trigonal GaAl₂As₃ [P3m1] by DFT (PBE) → lattice constant a 4.058 Å, c lattice constant 9.934 Å, crystallographic density Dx 4.085 g/cm^3, mean nearest-neighbor separation 2.482 Å
monoclinic Ba₂Mn₃F₁₀ [C2/m] by PBE+U → lattice constant a 19.29 Å, lattice constant b 6.324 Å, c lattice constant 8.036 Å, angle β between the conventional lattice vectors a and c 110.8 °
tetragonal CrTlIn₂ [P4₂/mnm] by DFT (PBE) → lattice constant a 6.934 Å, c lattice constant 7.879 Å
rhombohedral RuCo₂NiSi₄ [R3̄m] by DFT (PBE) → lattice constant a 4.005 Å, c lattice constant 19.75 Å, crystallographic density Dx 7.081 g/cm^3, mean nearest-neighbor separation 2.420 Å
hexagonal WSnS₂Te₂ [P6̄m2] by rev-vdW-DF2 → lattice constant a 3.579 Å, c lattice constant 12.86 Å, crystallographic density Dx 7.241 g/cm^3, mean nearest-neighbor separation 2.689 Å
ScGa2AlO6 [R3], -1% biaxial strain in the (0001) plane by DFT (PBEsol) → lattice constant a 4.989 Å, c lattice constant 13.52 Å, crystallographic density Dx 5.253 g/cm^3, mean nearest-neighbor separation 1.914 Å, shortest Al–X distance (X in the first shell) 1.882 Å, longest Al bond length in the first coordination shell 1.978 Å
LiV₂O₄ spinel by r2SCAN meta-GGA → lattice constant a 8.220 Å, crystallographic density Dx 4.133 g/cm^3, mean nearest-neighbor separation 1.940 Å, shortest Li–X distance (X in the first shell) 1.926 Å, longest Li bond length in the first coordination shell 1.926 Å; vs lab value: a = 8.24 Å (cubic spinel, diffraction)
hexagonal ordered Hf₀.₃₇₅Zr₀.₆₂₅N [P6̄m2], +0.75% uniaxial strain parallel to [0001] by r2SCAN meta-GGA → lattice constant a 3.162 Å, c lattice constant 22.01 Å, crystallographic density Dx 9.614 g/cm^3, mean nearest-neighbor separation 2.278 Å, shortest Hf–X distance (X in the first shell) 2.264 Å, longest Hf bond length in the first coordination shell 2.269 Å
monoclinic K₄NiPdAs₄ [C2/m] by DFT (PBEsol) → lattice constant a 14.15 Å, lattice constant b 6.457 Å, c lattice constant 5.819 Å, crystallographic density Dx 3.881 g/cm^3, mean nearest-neighbor separation 2.735 Å, angle β between the conventional lattice vectors a and c 91.61 °
tetragonal YMn₄Si₄ [P4₂/n] by DFT (PBE) → lattice constant a 7.719 Å, c lattice constant 4.403 Å
monoclinic ordered Mg₀.₇₅Zn₀.₂₅O [C2/m], (001)-plane biaxial strain: -3.6% by DFT (PBEsol) → lattice constant a 9.547 Å, lattice constant b 2.884 Å, c lattice constant 5.291 Å, crystallographic density Dx 4.669 g/cm^3, mean nearest-neighbor separation 2.043 Å, shortest Zn–X distance (X in the first shell) 2.069 Å
rhombohedral ordered Sn₃P₀.₅As₁.₅ [R3̄m], P = 2 GPa by DFT (PBEsol) → lattice constant a 9.196 Å, c lattice constant 11.56 Å, crystallographic density Dx 5.693 g/cm^3, mean nearest-neighbor separation 2.792 Å, shortest P–X distance (X in the first shell) 2.765 Å, longest P bond length in the first coordination shell 2.765 Å
hexagonal Rb₆AuCuO₂ [P6̄m2], (0001)-plane biaxial strain: +1.2% by DFT (PBEsol) → lattice constant a 7.577 Å, c lattice constant 6.860 Å, crystallographic density Dx 3.921 g/cm^3, mean nearest-neighbor separation 2.882 Å, shortest Cu–X distance (X in the first shell) 3.792 Å, longest Cu bond length in the first coordination shell 4.697 Å
orthorhombic Sn₅ZnO₆ [Pmm2], +1% uniaxial strain parallel to [010] by r²SCAN+D3(BJ) → lattice constant a 3.763 Å, lattice constant b 11.54 Å, c lattice constant 4.735 Å, crystallographic density Dx 6.095 g/cm^3, mean nearest-neighbor separation 2.138 Å, shortest Zn–X distance (X in the first shell) 1.970 Å
orthorhombic AuCu₃O₈ [Amm2], P = 4 GPa by PBE+D3(BJ) → lattice constant a 8.810 Å, lattice constant b 2.906 Å, c lattice constant 9.586 Å, crystallographic density Dx 6.977 g/cm^3, mean nearest-neighbor separation 1.918 Å, shortest O–X distance (X in the first shell) 1.882 Å
SrMn2P2O10 [Fddd] by PBE+U → lattice constant a 7.550 Å, lattice constant b 11.74 Å, c lattice constant 16.07 Å
trigonal ScInYN₃ [P3̄m1], (0001)-plane biaxial strain: -0.75% by DFT (PBE) → lattice constant a 3.322 Å, c lattice constant 16.25 Å, crystallographic density Dx 6.216 g/cm^3, mean nearest-neighbor separation 2.336 Å, shortest In–X distance (X in the first shell) 2.353 Å, longest In bond length in the first coordination shell 2.354 Å
rhombohedral MgBi₂TiO₆ [R3̄] by DFT (PBEsol) → lattice constant a 5.634 Å, c lattice constant 13.32 Å, crystallographic density Dx 7.976 g/cm^3, mean nearest-neighbor separation 2.055 Å, shortest Bi–X distance (X in the first shell) 2.372 Å, longest Bi bond length in the first coordination shell 2.433 Å
tetragonal BaSn₂PAs [P4mm] by r2SCAN meta-GGA → lattice constant a 5.156 Å, c lattice constant 6.414 Å, crystallographic density Dx 4.680 g/cm^3, mean nearest-neighbor separation 2.794 Å, shortest Ba–X distance (X in the first shell) 3.098 Å, longest Ba bond length in the first coordination shell 3.316 Å
tetragonal ordered Mg₀.₅Zn₀.₅O [P4̄m2], (001)-plane biaxial strain: -1% by DFT-LDA → lattice constant a 3.184 Å, c lattice constant 4.499 Å, crystallographic density Dx 4.430 g/cm^3, mean nearest-neighbor separation 1.946 Å, shortest Zn–X distance (X in the first shell) 1.955 Å, longest Zn bond length in the first coordination shell 1.955 Å
trigonal In₅GaN₆ [P3m1], (0001)-plane biaxial strain: +1.5% by DFT (PBEsol) → lattice constant a 3.531 Å, c lattice constant 16.77 Å, crystallographic density Dx 6.672 g/cm^3, mean nearest-neighbor separation 2.114 Å, shortest N–X distance (X in the first shell) 1.934 Å, longest N bond length in the first coordination shell 2.184 Å
rhombohedral Au₄SnIn [R3], P = 8 GPa by r2SCAN meta-GGA → lattice constant a 5.464 Å, c lattice constant 13.05 Å, crystallographic density Dx 15.08 g/cm^3, mean nearest-neighbor separation 2.777 Å
Mg2Co3O5 [I-4m2], at 12 GPa by DFT (PBE) → lattice constant a 3.249 Å, c lattice constant 20.70 Å, crystallographic density Dx 4.643 g/cm^3, mean nearest-neighbor separation 1.921 Å, average nearest-neighbor distance at the 4-coordinate Co site 1.920 Å
orthorhombic indium monosulfide [Pnnm], relaxed from the Pnnm structure by DFT (PBEsol) → lattice constant a 4.370 Å, lattice constant b 10.66 Å, c lattice constant 3.941 Å, crystallographic density Dx 5.316 g/cm^3, mean nearest-neighbor separation 2.514 Å, d_min(In–any atom) 2.514 Å; vs lab value: a = 4.451, b = 10.65, c = 3.946 Å (orthorhombic, single crystal, 275 K, single-crystal X-ray diffraction, on the paper's own axes), density 5.18 g/cm³
orthorhombic ordered W₀.₅Mo₀.₅ [Cmmm], (100)-plane biaxial strain: -2% by DFT (PBE) → lattice constant a 3.222 Å, lattice constant b 4.396 Å, c lattice constant 13.20 Å, crystallographic density Dx 14.91 g/cm^3, mean nearest-neighbor separation 2.720 Å, shortest Mo–X distance (X in the first shell) 2.714 Å
In2AlAs2Sb [Imm2], -3% uniaxial strain along [001] by DFT (PBEsol) → lattice constant a 4.352 Å, lattice constant b 4.380 Å, c lattice constant 17.74 Å, crystallographic density Dx 5.188 g/cm^3, mean nearest-neighbor separation 2.594 Å, shortest Sb–X distance (X in the first shell) 2.643 Å
trigonal ordered Ge₀.₃₇₅Si₀.₆₂₅ [P3m1] by DFT (PBEsol) → lattice constant a 3.893 Å, c lattice constant 12.85 Å, crystallographic density Dx 3.528 g/cm^3, mean nearest-neighbor separation 2.384 Å, shortest Si–X distance (X in the first shell) 2.367 Å, longest Si bond length in the first coordination shell 2.421 Å
LuFe2GeC [Cmcm] by DFT (PBE) → lattice constant a 3.686 Å, lattice constant b 10.53 Å, c lattice constant 6.919 Å
hexagonal Hf₅CuSn₃ [P6₃/mcm], (0001)-plane biaxial strain: +1% by DFT (PBEsol) → lattice constant a 8.570 Å, c lattice constant 5.721 Å, crystallographic density Dx 11.98 g/cm^3, mean nearest-neighbor separation 2.797 Å, shortest Sn–X distance (X in the first shell) 2.933 Å, longest Sn bond length in the first coordination shell 3.614 Å; vs lab value: unstrained Hf5CuSn3 (P63/mcm): a = 8.51 Å (X-ray powder diffraction)
monoclinic InAl₂N₃ [Cm], (010)-plane biaxial strain: +1% by DFT (PBEsol) → lattice constant a 17.10 Å, lattice constant b 3.211 Å, c lattice constant 5.330 Å, crystallographic density Dx 4.784 g/cm^3, mean nearest-neighbor separation 1.935 Å, shortest N–X distance (X in the first shell) 1.851 Å
orthorhombic WTiO₄ [Pmn2₁], P = 4 GPa by r2SCAN meta-GGA → lattice constant a 2.842 Å, lattice constant b 9.497 Å, c lattice constant 4.753 Å, crystallographic density Dx 7.654 g/cm^3, mean nearest-neighbor separation 1.935 Å, shortest O–X distance (X in the first shell) 1.893 Å
CsPbBrCl₂ perovskite [P4/mmm] by DFT (PBE) → lattice constant a 5.721 Å, c lattice constant 6.035 Å, crystallographic density Dx 4.128 g/cm^3, mean nearest-neighbor separation 3.129 Å